HfTa2Mo3C6 (Pm) / DFT-PBEsol / a 5.408 Å / unit-cell parameter b 3.119 Å / lattice parameter c 7.650 Å / volumetric mass density 11.59 g/cm3 / mean NN distance 2.168 Å / conventional unit cell angle β 90.43 °
NiPd₂Pt₂ (Cm) / DFT (LDA) / DOS near E_F (about ±0.4 eV) 1.588 states/eV per atom / spin polarization near E_F -21.30 % / largest atomic spin magnetic moment 0.737 μ_B
AlAs₂In₂P (Cm), (010)-oriented surface, 8.3 Å thin film / PBE+D3(BJ) / ionisation energy 5.17 eV
C₂SiW (R3m) / PET-OMat-S (machine-learned potential) / bulk modulus K 216 GPa
Zr2CN (P4/mmm), S substituting for N, 1 in 8 / DFT-PBEsol / a 3.294 Å / lattice parameter c 4.643 Å / average bond length at the dopant site (6 nearest neighbors) 2.475 Å / relative change in volume per atom 2.774 %
zirconium ditelluride (ZrTe₂) (P3̄m1), sheet, 1L nanosheet / LDA (VWN) / calculated band gap E_g 0.00 eV
Al₂GaIn₂N₈Y₃ (Cm) / DFT-PBEsol / mean clamped-ion dielectric constant 8.996
ordered SnTe₀.₂₅S₀.₇₅Se (P3m1), sheet, 2 ML / HSE06@PBE / ionisation energy 6.33 eV
ordered Si₀.₅Ge₀.₅ (Imm2), (010)-oriented surface, d_slab = 7.9 Å, hydrogen termination / DFT-PBE / EA 3.40 eV
Co3RuSi8 (Pm-3m) / GFN1-xTB (tight binding) / bulk modulus K 157 GPa
AgCl₆LiTc (R3), nickel-on-lithium substitution (NiLi), 1/4 substitution / DFT-PBEsol / average bond length at the dopant site (6 nearest neighbors) 2.365 Å
LiNS₃ (R3̄c) / revPBE+D3(BJ) / volume per atom 15.8 A^3/atom
AlCHf₃ (Cmcm) / PET-MAD-S 1.6 (machine-learned potential) / G_H 87.71 GPa / isotropic Young's modulus in the Voigt–Reuss–Hill (VRH) scheme 213.5 GPa / highest Gamma-point phonon wavenumber of the calculated cell 557.5 cm^-1 / ν_H 0.217 / longitudinal wave velocity of the polycrystalline aggregate 4.682 km s⁻¹ / transverse elastic wave velocity in the polycrystal 2.815 km s⁻¹
hexagonal pentatitanium trisilicide, germanium-on-silicon substitution (GeSi), 1/12 substitution / revPBE / DOS near E_F (about ±0.4 eV) 0.688 states/eV per atom
thenardite (Na2SO4) (Fddd) / HSE06@PBE / calculated band gap E_g 7.38 eV
aluminum antimonide (AlSb), (110)-oriented surface, 11.0 Å thin film / PW91 / ionisation energy 4.84 eV [measured: ionisation energy 5.22 eV ((110) face)]
ordered In₀.₅Ga₀.₅AlO₃ (R3) / HSE06@PBE / calculated band gap E_g 4.90 eV
ordered Sc₀.₆Ga₀.₄N (C2/m) / PET-OMat-S (machine-learned potential) / bulk modulus K 194 GPa
luzonite-type In₀.₂₅Ga₀.₇₅P / DFT (LDA) / volume per atom 21.1 A^3/atom
ordered Mg₀.₂₅Zn₀.₇₅S (P3m1) / DFT-HSE06 / calculated largest gap near E_F 3.568 eV / calculated electronic gap between occupied and empty levels 3.568 eV [measured: Mg0.25Zn0.75S (alloy, P63mc): band gap 3.95 eV (film, 300 K, optical transmission)]
Nb3CN2 (P-6m2) / SevenNet-l3i5 (machine-learned potential) / heat of formation -0.74 eV atom⁻¹
L12 Ag₃Au / DFT-PBE / heat of formation -0.05 eV atom⁻¹
In4Te3 (R-3m), (10-11) surface, 3.7 Å film / DFT-r2SCAN (remark: doubtful: it includes the strain energy of another functional's geometry) / surface energy σ 0.38 J/m^2
ordered AlP₀.₂₅As₀.₇₅ (R3m), gallium-on-aluminum substitution (GaAl) (site 1 of 4), in-plane biaxial strain of +3%, (0001) orientation (pseudocubic {111}), 1-in-16 substitution / PBE0@PBE (remark: doubtful) / calculated largest gap near E_F 2.448 eV
ordered AlP₀.₅As₀.₂₅Sb₀.₂₅ (R3m), (112̄0)-oriented surface, 4.1 Å thin film / revTPSS / EA 3.65 eV
CdMgO₃Zn (P3m1), neutral cadmium monovacancy (VCd) (site 1 of 2), simulation box of 36 atoms / r²SCAN+D3(BJ) / total spin magnetic moment of the cell 1.985 μ_B / largest atomic spin magnetic moment 0.520 μ_B
SnO2 (P42/nmc), (100) surface, 7.2 Å film / rigid-ion Morse (force field) / surface energy σ 1.75 J/m^2
ordered PbTe₀.₅S₀.₅ (P4/mmm), (110)-oriented surface, 9.4 Å thin film / rev-vdW-DF2 / ionisation energy 4.42 eV
ordered Ti₂CTe₁.₅Se₀.₅ (Amm2) / PET-MAD-S 1.6 (machine-learned potential) (remark: doubtful: it includes the strain energy of another functional's geometry) / Ti₂CTe₂–Ti₂CSe₂ mixing energy (I4/mmm endmembers as reference) -3.994 meV per atom
C₃Ge₂Si₄Sn (P3m1), neutral germanium monovacancy (VGe) (3-fold site), simulation box of 30 atoms / DFT-PBEsol / mean outward displacement of first-shell atoms from the defect site -0.479 Å / greatest distance moved by any host atom 0.503 Å
GeSiW (I4mm) / DFT-PBEsol / bulk modulus K 212 GPa
Mg₃P₄Sb₂ (P4̄3m), neutral magnesium monovacancy (VMg), 36-atom cell, μ_i = μ_i(pure element) / DFT-r2SCAN / E_f 1.99 eV